Calculated properties

Compound	Symmetry	System	Functional	Remark	Result	experiment
Sr2CaF6	P-3m1	(11-20) surface, 7.9 Å film	DFT-PBEsol	doubtful: it includes the strain energy of another functional's geometry	specific surface energy 0.56 J/m^2	-
GaAlNAs	R3m	-	DFT-PBE	-	DOS near E$_F$ (about ±0.2 eV) 0.157 states/eV per atom; mean Fermi speed 4.812 10⁵ m/s	-
beta-Hg(001)	-	13.3 Å thick film	DFT (LDA)	-	work function 3.51 eV	Hg (solid, R-3m): work function = 4.49 eV (83 to 234 K, photoelectric threshold)
HfMoC	P31m	substitutional B impurity at the C site (site 1 of 2), 1 out of 9	DFT-PBEsol	-	a-axis lattice constant 5.400 Å; length of lattice vector c 4.929 Å; ⟨d⟩ from the doped site to its 6 NNs 2.228 Å; relative change in mean atomic volume 0.772 %	-
LiAgSe	P21	(100) surface, 8.2 Å film	vdW-DF-cx	-	calculated bandgap energy 1.78 eV	-
Y$_3$HoN$_4$	Pm$\bar{3}$m	-	PET-OMat-S (machine-learned potential)	-	Voigt–Reuss–Hill shear modulus 120.9 GPa; polycrystalline Young's modulus (Hill) 288.2 GPa; max. Γ phonon freq. (computed cell) 432.2 cm-1; mixing energy relative to HoN and YN in the Fm$\bar{3}$m structure 0.383 meV/atom; ν$_H$ 0.192; polycrystalline longitudinal sound velocity 6.782 km/s	-
Pt$_2$GaSb(100)	Pmn2$_1$	3.8 Å thick film	DFT-PBEsol	-	specific surface energy 0.99 J/m^2	-
Na$_5$ReO$_6$	C2/m	neutral vacancy on the Na sublattice (site 3 of 3), 36 atoms/cell	DFT-PBEsol	-	total spin magnetic moment of the cell 0.998 μB; highest spin magnetic moment among all atomic sites 0.163 μB	-
Ge$_2$SiN$_4$(010)	P2$_1$/m	4.6 Å thick film	DFT-PBEsol	-	average nearest-neighbor distance 1.745 Å; extent of the slab's atomic coordinates along the surface normal 3.762 Å; shortest interatomic distance d$_{min}$ 1.630 Å	-
Si$_5$C$_3$Ge$_2$	C2	-	DFT-PBEsol	-	a-axis lattice constant 10.59 Å; lattice parameter b 4.826 Å; length of lattice vector c 7.549 Å; calculated density 3.844 g/cc; average nearest-neighbor distance 2.011 Å; conventional-cell β 133.9 degrees	-
B$_2$NP(11$\bar{2}$0)	R3m	7.2 Å thick film	DFT-PBEsol	-	average nearest-neighbor distance 1.630 Å; extent of the slab's atomic coordinates along the surface normal 6.614 Å; shortest interatomic distance d$_{min}$ 1.475 Å	-
zinc-blende AlAs	-	substitutional Ge impurity at the As site, 1 out of 27	HSEsol	-	calculated largest eigenvalue gap in the neighborhood of the Fermi level 1.467 eV; calculated gap between the highest occupied and lowest unoccupied levels 0.087 eV; highest spin magnetic moment among all atomic sites 0.178 μB	undoped AlAs (F-43m): band gap = 2.16 eV (approximate)
HgIrO$_3$	Cmcm	-	MACE-MPA-0 (machine-learned potential)	-	atomic volume 13.9 Å³ per atom	-
SnSiO4	P-421m	(100) surface, 11.3 Å film	DFT-PBEsol	-	electron affinity 5.61 eV	-
SnSi$_2$Ge$_3$(11$\bar{2}$0)	P3m1	H-passivated thin film, t = 6.2 Å	DFT (r2SCAN)	-	electron affinity 3.23 eV	-
RuCoSi$_2$	P4/mmm	-	DFT-PBEsol	-	a-axis lattice constant 2.877 Å; length of lattice vector c 5.522 Å	-
HfTa$_2$Mo$_2$WC$_6$	Pm	-	DFT (LDA)	-	calculated bandgap energy 0.00 eV	-
Co$_4$NiSi$_{10}$	C2/m	neutral Si interstitial, 45-atom supercell, referenced to the pure elements	MACE-MPA-0 (machine-learned potential)	-	E$_{form}$ 3.17 eV	-
geikielite (MgTiO3)	R-3	(0001) surface, 13.9 Å film	PET-OMAD-S (machine-learned potential)	-	specific surface energy 1.10 J/m^2	-
Al$_2$CS(11$\bar{2}$0)	R3m	5.2 Å thick film	DFT-PBEsol	-	VBM depth below vacuum 4.46 eV	-
GaAl$_2$AsSb$_2$(010)	Imm2	19.1 Å thick film	DFT-PBE	-	VBM depth below vacuum 4.77 eV	-
ordered Sn$_{0.25}$Si$_{0.75}$(11$\bar{2}$0)	R3m	H-passivated thin film, t = 8.1 Å	DFT-PBEsol	-	VBM depth below vacuum 4.64 eV	-
Na$_2$Zn(101)	I4/mcm	4.5 Å thick film	DFT (r2SCAN)	-	work function 2.61 eV	-
Bi4SeTe5	Pm	sheet, 2 layers	PBE0@PBE	-	calculated E$_g$^dir 1.430 eV	-
Na$_2$ZnHfO$_4$	C2/m	substitutional La impurity at the Hf site, 25% La-doped	DFT-PBEsol	-	calculated largest eigenvalue gap in the neighborhood of the Fermi level 2.932 eV; calculated gap between the highest occupied and lowest unoccupied levels 0.000 eV	-
Pb$_2$SnSe$_3$	P$\bar{3}$m1	substitutional Bi impurity at the Sn site, 1 out of 4	DFT (LDA)	doubtful: it includes the strain energy of another functional's geometry	energy of substitution 0.60 eV	-
BiSb$_3$Te$_6$	Cm	two-dimensional crystal, 2 monolayers	PET-MAD-S 1.6+D3(BJ) (machine-learned potential)	-	cleaving energy 0.35 J/m^2	-
WMn(010)	Cmmm	6.4 Å thick film	PET-OMat-S (machine-learned potential)	-	specific surface energy 2.83 J/m^2	-
Ti$_2$VN$_3$(110)	I4/mmm	8.3 Å thick film	vdW-DF	-	calculated bandgap energy 0.00 eV	-
monoclinic Ga$_2$O$_3$(100)	-	17.9 Å thick film	DFT-PBE	-	electron affinity 4.73 eV	electron affinity = 4 eV (single crystal, (100) face, photoemission spectroscopy)
BP	P-6m2	sheet, 4 layers	rev-vdW-DF2	-	average nearest-neighbor distance 1.855 Å; out-of-plane distance between the outermost atoms 10.81 Å; average interlayer spacing 3.600 Å	-
LiZn(110)	Pm$\bar{3}$m	8.6 Å thick film	DFT-PBE	-	DOS near E$_F$ (about ±0.2 eV) 0.481 states/eV per atom	-